Calculations on a SrCo2Ga5(100) slab (Immm) (7.9 Å thin film) with HSE06 yield a work function of 4.1 eV.
With PBEsol, we obtain for V7Co (I4/mmm) a bulk modulus of 211 GPa.
Calculations on Na substituting for Ta in double perovskite Sr2AlTaO6 (Fm-3m) (1 in 4) with r2SCAN (remark: doubtful: it includes the strain energy of another functional's geometry) yield a substitution energy of 14.2 eV.
Calculations on a Ta2RuAl3(10-10) slab (P6_3/mmc) (4.4 Å thin film) with HSEsol+SOC yield a work function of 4.0 eV.
Calculations on a neutral V-on-Se antisite in V5Se2S2 (C2/m) (27-atom cell) with r2SCAN yield a mean outward shift of the defect site's first shell of neighbours of -0.044 Å and a largest shift of a host atom of 0.187 Å.
Calculations on LuScNi2Ga4 (Amm2) with PBEsol yield a longitudinal speed of sound in a polycrystal of 4.985 km/s, a transverse speed of sound in a polycrystal of 2.836 km/s and an elastic Debye temperature of 376.5 K.
With r2SCAN, we obtain for a copper substitutional on iridium (site 4 of 4) in VIr8Ni2 (P-1) (1 of 24 replaced) a lattice constant a of 3.778 Å, a lattice constant b of 5.986 Å, a lattice constant c of 7.042 Å, a mean distance from the doped site to its 12 nearest neighbours of 2.668 Å and a change in volume per atom of -0.514 %.
With HSE06, we obtain for a CoCu2(11-20) slab (P-6m2) (3.7 Å thin film) (remark: doubtful: it includes the strain energy of another functional's geometry) a surface energy of 1.6 J/m2.
Calculations on GeC3 (P-4m2) with LDA yield a bulk modulus of 282 GPa.
With PBEsol, we obtain for HfMoN2 (P-6m2) a lowest optical phonon at the zone centre (negative if imaginary) of 155.0 cm⁻¹.
With rMS-RPBEl, we obtain for UAsTe (P4/nmm) a density of states within about 0.4 eV of the Fermi level of 1.901 states/eV per atom, a spin polarisation near the Fermi level of 84.83 % and a largest spin moment on one atom of 2.241 μB. In the lab, UAsTe (I4/mmm) shows an ordered moment of 1.59 μB (for U, at liquid helium temperature, by neutron diffraction).
With r2SCAN, we obtain for the (100) surface of Sc6RuCo (I4/mmm) (8.9 Å film) (remark: doubtful) a work function of 3.4 eV.
Calculations on Na4Lu4SeS7 (R3m) with HSE06 yield a volume of 22 Å³/atom.
With sX-LDA, we obtain for a 2D sheet of Al2Si2P3Br3 (P31m) (1L nanosheet) a calculated band gap of 2.8 eV.
With PBEsol, we obtain for an indium substitutional on palladium (site 2 of 4) in NbPd9Al2 (P4/mmm) (1 of 36 replaced) a density of states within about 0.4 eV of the Fermi level of 0.258 states/eV per atom.
With PBEsol, we obtain for FeRhSe2 (P-4m2) a density of states within about 0.4 eV of the Fermi level of 0.663 states/eV per atom.